Computed values

| Crystal | Symmetry | Case | Method | Remark | Result | measured |
|---|---|---|---|---|---|---|
| BaAl4 | I4/mmm | +4.5% biaxial strain in the (001) plane, other dimensions held | LDA | - | average nearest-neighbor distance 2.893 Å; d_min(Ba–first shell) 3.572 Å; first-shell Ba bond distance (max.) 3.645 Å | - |
| CrTlCsO3 | Cmcm, No. 63 | - | PBE+U | - | magnetization M 0.0 μB per atom | - |
| PbSe | Fm-3m | on the lattice of PbS | PET-OMat-S (machine-learned potential) | - | longitudinal sound speed in the polycrystalline material 3.349 km/s; polycrystalline transverse sound velocity 1.653 km/s; ΘD (elastic) 184.1 K | unstrained PbSe (NaCl type, Fm-3m): longitudinal speed of sound 3220 m/s, transverse speed of sound 1760 m/s; unstrained PbSe (cubic, Fm-3m): Debye temperature 138 K (single crystal) |
| ZnMg3O4 | Pmm2, No. 25 | +1.5% biaxial strain parallel to (010), zero out-of-plane strain | GGA-PBEsol | - | lowest optical-branch frequency at the BZ center (negative for an imaginary mode) 96.99 cm-1; relative permittivity εr (electronic contribution, averaged over directions) 3.433; n_avg (long-wavelength limit, mean over directions) 1.853 | - |
| InCuNa2P2 | P-4m2, No. 115 | - | GGA-PBE | doubtful | C44 18.54 GPa; Poisson's ratio (Voigt–Reuss–Hill average) 0.324; longitudinal sound speed in the polycrystalline material 4.109 km/s; polycrystalline transverse sound velocity 2.095 km/s; ΘD (elastic) 256.3 K | - |
| Zn2Cd2MgS5 | R3m, No. 160 | under 6 GPa pressure | GGA-PBE | - | static k value 8 | - |
| MoTiBa2S6 | P-3m1, No. 164 | - | MACE-MPA-0 (machine-learned potential) | - | lowest optical-branch frequency at the BZ center (negative for an imaginary mode) -60.57 cm-1 | - |
| VWS2Se2 | P3m1 | on the lattice of TaWS2Se2 | PBE+D3(BJ) | - | magnetization M 0.1 μB per atom | - |
| VTiO4 | P21/c, No. 14 | biaxially strained by +1% in the (001) plane | r²SCAN | - | magnetization M 0.2 μB per atom | - |
| PtCu4 | Immm | - | MACE-MPA-0 (machine-learned potential) | - | Voigt–Reuss–Hill shear modulus 55.26 GPa; Young's modulus (Voigt–Reuss–Hill average) 148.3 GPa | - |
| Zn3MgSe4 | Pmm2, No. 25 | - | LAK | - | electron band mass 0.17 m₀ | - |
| Al3SbAs2 | I-4m2, No. 119 | - | GGA-PBEsol | - | ΔEf -0.3 eV per atom | - |
| NiCaO2 | R-3m, No. 166 | - | rigid-ion Morse (force field) | doubtful: it relaxed to a cell whose proportions differ from the given one's by over 8%; without LO-TO splitting | top zone-centre optical mode 637 cm-1 | - |
| ZnAu7 | P2/m, No. 10 | - | LDA | - | calculated energy band gap 0.0 eV | - |
| CuPt-type Ga2AsSb | - | - | PET-OMat-S (machine-learned potential) | - | lowest optical-branch frequency at the BZ center (negative for an imaginary mode) 49.19 cm-1 | - |
| W5Ge3Si7 | Fmm2 | - | GGA-PBEsol | doubtful: it includes the strain energy of another functional's geometry | ΔEf -0.3 eV per atom | - |
| SiGe | P3m1, No. 156 | biaxially strained by +2.4% in the (0001) plane | LDA | - | V/N 22 Å³ per atom | - |
| Co3RuLi4O8 | R-3m, No. 166 | - | r²SCAN | - | largest on-site spin moment 0.642 μB | - |
| CuAu-type InCuS2 | - | -1% uniaxial deformation along [100] | GGA-PBEsol | - | lowest optical-branch frequency at the BZ center (negative for an imaginary mode) 59.44 cm-1 | - |
| Mo2STe3 | P3m1, No. 156 | - | rev-vdW-DF2 | doubtful: the gap is so narrow that the bands may be inverted | electron band mass 0.83 m₀ | - |
| InGaO2 | Pna21 | - | MACE-MPA-0 (machine-learned potential) | doubtful: it includes the strain energy of another functional's geometry | ΔEf -1.5 eV per atom | - |
| HgMgS2 | R3m, No. 160 | - | PET-MAD-S 1.6 (machine-learned potential) | - | C44 15.01 GPa | - |
| Ga2AlSbAs2 | I-4m2 | - | PET-OMAD-S (machine-learned potential) | - | ΔEf -0.3 eV per atom | - |
| Al3RhRu4Ti2 | P4mm, No. 99 | - | LAK | doubtful: the k-mesh, or the interpolation on it, may be too coarse | electronic density of states near the Fermi level (within about 0.2 eV) 0.432 states/eV per atom | - |
| hexagonal-diamond Ge | - | -1% uniaxial deformation along [11-20] | GGA-PBEsol | - | V/N 23 Å³ per atom | unstrained Ge (Fd-3m): volume 22.64 Å³/atom (298 K, diffraction) |
| PbGeO2 | Cmc21 | - | LDA (VWN) | - | calculated energy band gap 1.5 eV | - |
| SnPbPSb | R3m, No. 160 | - | PBE+D3(BJ) | without LO-TO splitting | top zone-centre optical mode 348 cm-1 | - |
| Al3Cu2Ag | P2/m, No. 10 | - | r²SCAN | - | electronic density of states near the Fermi level (within about 0.2 eV) 0.292 states/eV per atom | - |
| L12 Pt3Pb | Pm-3m | - | PET-OMAD-S (machine-learned potential) | - | lowest optical-branch frequency at the BZ center (negative for an imaginary mode) 83.42 cm-1 | - |
| 6H-SiC | P63mc | started as P63mc (form 1) | MACE-MPA-0 (machine-learned potential) | - | V/N 11 Å³ per atom | volume 10.36 Å³/atom (6-layer polytype, diffraction) |
| Al3Co | Pm-3m, No. 221 | -3% uniaxial deformation along [111] | GGA-PBE | doubtful | average band velocity magnitude at EF 5.495 10⁵ m/s | - |
| WTaS4 | Cm, No. 8 | uniaxial ε_[100] = +3.6%, ε⊥ = 0 | GGA-PBE | doubtful: the average over energy may be far from the value at the Fermi level itself, and can even change the other way | electronic density of states near the Fermi level (within about 0.4 eV) 0.317 states/eV per atom | - |